Calculated properties

B20 iron monogermanide in #198
functional: DFT (LDA)
V/N: 11.7 Å3/atom
measured: volume 12.89 Å³/atom (diffraction)

hexagonal Co3V in #194
functional: DFT (r2SCAN)
V/N: 10.8 Å3/atom
measured: Co3V (P6/mmm): volume 11.21 Å³/atom (diffraction)

YNiAl in P-62m
functional: DFT-PBE
V/N: 18.3 Å3/atom

tetragonal iron digermanide in #140
functional: MACE-MPA-0 (a learned potential that was trained on PBE), at its own relaxed structure and not DFT's
V/N: 14.6 Å3/atom

HoMnO3 in P63cm
functional: SCAN
V/N: 12.1 Å3/atom
measured: volume 12.43 Å³/atom (diffraction)

rock-salt sodium hydride
functional: B3LYP
V/N: 13.9 Å3/atom
measured: volume 14.53 Å³/atom (diffraction)

Na2SiO3 in Cmc21
functional: MACE-MPA-0 (a learned potential that was trained on PBE), at its own relaxed structure and not DFT's
V/N: 13.4 Å3/atom
measured: volume 12.58 Å³/atom (diffraction)

L10 HgPt
functional: DFT (r2SCAN)
V/N: 17.6 Å3/atom
measured: volume 16.88 Å³/atom (diffraction)

cobalt triantimonide skutterudite
functional: PBEsol, at 300 K with vibrations, on the crystal relaxed again in that
V/N: 22.9 Å3/atom
measured: volume 23.05 Å³/atom (diffraction)

orthorhombic potassium tetrathioantimonate in #36
functional: DFT-PBE
V/N: 30.8 Å3/atom
measured: volume 29.12 Å³/atom (diffraction)

trigonal ZnMn2As2 in #164
functional: DFT-PBEsol
V/N: 16.7 Å3/atom
measured: volume 19.13 Å³/atom (diffraction)

Mn2Sc Laves phase
functional: hybrid DFT (HSE06)
V/N: 19.3 Å3/atom